Computed values

[HSE03] Nb2GaAl3 in R-3m: volume = 16 Å³ per atom
[DFT (PBEsol)] BaZn2Si in Cmcm: volume = 22 Å³ per atom
[PET-MAD-S 1.6 (machine-learned potential)] Ag2ZnSiSe2Te2 in C2, -1% uniaxial strain along [100]: volume = 27 Å³ per atom
[DFT (PBEsol)] CsZrI₃ in P6₃/mmc, #194: volume = 38 Å³ per atom
[PET-OMat-S (machine-learned potential)] Y4Sb3Bi in Pmmm: volume = 30 Å³ per atom
[HSE12s] WMo7 in Fm-3m: volume = 16 Å³ per atom
[DFT (PBEsol)] CoAuCu₄Sn₆ in P-3m1, #164, under an applied pressure of 10 GPa: volume = 17 Å³ per atom
[rVV10] Cu2MnGeS4 in I-42m: volume = 20 Å³ per atom
[rev-vdW-DF2] AlBN2 in Pmma: volume = 12 Å³ per atom
[DFT (PBEsol)] CuZn₂Ge in P6₃/mmc, #194: volume = 15 Å³ per atom
[DFT (PBEsol)] ordered Sn₀.₅Si₀.₅O₂ in P6₃, #173: volume = 19 Å³ per atom
[r2SCAN meta-GGA] Ru₂CuAl₆ in C2/m, #12, C2/m-ordered: volume = 16 Å³ per atom
[PET-OMat-S (machine-learned potential)] AgNiIn₂ in P3m1, #156: volume = 20 Å³ per atom
[HSE06+D3] tetraarsenic pentasulfide in P2₁/m, #11: volume = 27 Å³ per atom [expt.: volume 25.17 Å³/atom (diffraction)]
[DFT (PBEsol)] GeSi4C2 in R3m, +1% biaxial strain in the (0001) plane: volume = 14 Å³ per atom
[vdW-DF-C09] Ca₄RhAg₃ in R-3m, #166: volume = 23 Å³ per atom
[DFT (PBEsol)] rhombohedral potassium metaniobate: volume = 13 Å³ per atom [expt.: KNbO3 (P4mm): volume 12.98 Å³/atom (diffraction)]
[r2SCAN meta-GGA] MnInGe in I4mm, #107: volume = 19 Å³ per atom
[DFT (PBEsol)] BaGd₂Se₃ in C2/m, #12, -0.8% equibiaxial strain in (100): volume = 27 Å³ per atom
[MACE-MPA-0 (machine-learned potential)] Pb₃STeSe in C2/m, #12, +2.4% equibiaxial strain in (100): volume = 32 Å³ per atom
[HSE06+D3(BJ)] C4N5S3 in P-1: volume = 14 Å³ per atom [expt.: volume 13.91 Å³/atom (293 K, diffraction)]
[DFT (PBEsol)] TaCo₆Cu in P4/mmm, #123, uniaxial strain ε = +2% along [001]: volume = 11 Å³ per atom
[r2SCAN+D3(BJ)] sulfur(VI) fluoride in Im-3m, #229, under an applied pressure of 6 GPa: volume = 11 Å³ per atom [expt.: SF6 (C2/m) at ambient pressure: volume 12.64 Å³/atom (diffraction)]
[PET-MAD-S 1.6 (machine-learned potential)] CuPS₃ in P1, #1: volume = 21 Å³ per atom
[MACE-MPA-0 (machine-learned potential)] Mg₅Y₃ in I4/mmm, #139: volume = 26 Å³ per atom
[DFT (PBEsol)] CaYPt2Ga in Imm2: volume = 20 Å³ per atom
[r2SCAN meta-GGA] Ca₃Ni₈In in R3m, #160, under an applied pressure of 5 GPa: volume = 14 Å³ per atom
[DFT (PBEsol)] BaMg2LaNi in P4/mmm: volume = 28 Å³ per atom
[PET-OMat-S (machine-learned potential)] ordered HfSe₀.₇₅S₀.₂₅ in C2, #5: volume = 19 Å³ per atom
[DFT (PBEsol)] ZrMoGaC in P3m1, #156: volume = 15 Å³ per atom
[rVV10] VHf2SeS5 in Cm, at 1 GPa: volume = 21 Å³ per atom
[PET-OMat-S+D3(BJ) (machine-learned potential)] Cu₂HgSnSSe₃ in Cm, #8, uniaxial strain ε = -0.5% along [001]: volume = 23 Å³ per atom